Calculated properties

* GaInSb2 (space group C2/m): DFT (LDA) volume 24 Å^3/atom
* Ge2Sc2Te5 (space group P-3m1), P-3m1 ordering, 14% unlike pairs: rev-vdW-DF2 volume 29 Å^3/atom
* RhSi (space group P21/c), -0.5% biaxial strain in the (100) plane: DFT-PBE volume 14 Å^3/atom; vs lab value: unstrained RhSi (P21/c): volume = 13.04 Å³/atom (diffraction)
* cesium selenide (space group P63/mmc): DFT-PBE volume 44 Å^3/atom
* Ti (space group P6/mmm): DFT (LDA) volume 16 Å^3/atom; vs lab value: Ti (P63/mmc): volume = 17.66 Å³/atom (diffraction)
* N2TiV (space group Pmm2), +2% isotropic strain within the (010) plane: LAK volume 10 Å^3/atom
* BrClNa2O6 (space group Cm): DFT-PBEsol volume 16 Å^3/atom
* germanium: DFT-r2SCAN volume 23 Å^3/atom; vs lab value: volume = 22.63 Å³/atom (diffraction)
* Ge3Ru3TaTi2 (space group Amm2): PET-OMat-S (machine-learned potential) volume 15 Å^3/atom
* Pb2ZrTiO6 (space group P4/mmm): DFT-PBEsol volume 13 Å^3/atom
* F7Li2MnPt (space group Imma): PBE+U volume 14 Å^3/atom
* Ga2STe (space group P4/mmm), at a pressure of 4 GPa: AM05 volume 20 Å^3/atom